DFT results

compound	space group	system	method	volume [Å³ per atom]	experiment
RuO4	C2/c	-2% biaxial strain in the (100) plane	PET-OMAD-S+D3(BJ) (machine-learned potential)	14.5	-
tetragonal UPt$_2$Ge$_2$	P4/nmm	-	PET-OMat-S (machine-learned potential)	18.8	-
tetragonal BeCdGe$_2$P$_4$	I$\bar{4}$	-	r²SCAN	19.9	-
monoclinic Bi$_2$AsSe$_2$	C2/m	P = 6 GPa	SCAN+rVV10	24.7	-
tetragonal Lu$_2$SnO	P4/nmm	-	PBEsol	20.1	-
rhombohedral Hg$_3$Be$_4$S$_3$Te$_4$	R3m	-	PET-OMat-S (machine-learned potential)	24.0	-
rhombohedral CsNbCl$_6$	R$\bar{3}$m	-	r²SCAN	32.2	-
orthorhombic ordered Ga$_{0.5}$Al$_{0.5}$P$_{0.5}$As$_{0.5}$	Pmm2	-	GFN1-xTB (tight binding)	22.2	-
monoclinic TaWS$_5$	C2/c	-	GAM	21.7	-
CrPt2Cd	P4/mmm	+1.2% uniaxial strain along [110]	MACE-MPA-0 (machine-learned potential)	16.1	-
orthorhombic Ir$_6$LiAl$_5$	Cmmm	-	PBEsol	13.1	-
cubic LiNbCoAl	F$\bar{4}$3m	-2.4% uniaxial strain parallel to [110]	HSE06	12.6	-
B2 RuGa	Pm-3m	-0.75% biaxial strain in the (001) plane	HSE06	13.4	unstrained RuGa (Pm-3m): volume 13.64 Å³/atom (diffraction)
monoclinic ordered Ga$_{0.875}$Al$_{0.125}$As$_{0.25}$Sb$_{0.75}$	Pm	-	LDA	26.4	-
Nb4VRh5	P4/mmm	+0.75% biaxial strain in the (001) plane	PBEsol	15.1	-
B1 RbF	-	+1% uniaxial strain parallel to [001]	PET-OMAD-S+D3(BJ) (machine-learned potential)	21.3	unstrained RbF (Fm-3m): volume 22.43 Å³/atom (diffraction)